Calculated properties

At the DFT (PBEsol) level, a two-dimensional structure of W₂Mo₂Se₃STe₄ (remark: doubtful) shows a valence band maximum below the vacuum level of 5.6 eV.
At the AM05 level, GeTaCSn (Pmm2) shows a near-Fermi-level density of states (DOS, window half-width ≈ 0.2 eV) of 0.499 states/eV per atom and a Fermi velocity averaged over the Fermi surface of 4.774 10⁵ m/s.
At the WC level, NaPt₃B (P6/mmm) shows a near-Fermi-level density of states (DOS, window half-width ≈ 0.2 eV) of 0.300 states/eV per atom.
According to DFT (PBEsol), Sr₂HfTiO₆ (P4/mmm) (at 12 GPa) has a CBM effective mass of 0.56 m₀.
According to LAK, In₂AlSb₃ (P3m1) (-2% uniaxial strain along [11-20]) has a calculated band gap of 0.4 eV.
Experiment gives unstrained ZrSSe (alloy, P-3m1) a band gap of 1.32 eV (optical absorption). According to GW (G₀W₀@PBE), ZrSSe (P3m1) (+1.2% uniaxial strain along [11-20]) has a calculated band gap of 1.0 eV.
According to SCAN, TiNbVN₃ (Imm2) (+3.38% shear strain between [100] and [001]) has a near-Fermi-level density of states (DOS, window half-width ≈ 0.2 eV) of 0.516 states/eV per atom.
At the PET-MAD-S 1.6 (machine-learned potential) level, InGaPSb (P3m1) (+2% biaxial strain in the (0001) plane, other dimensions held) shows a lowest zone-centre optic mode frequency (negative when imaginary) of 49.40 1/cm.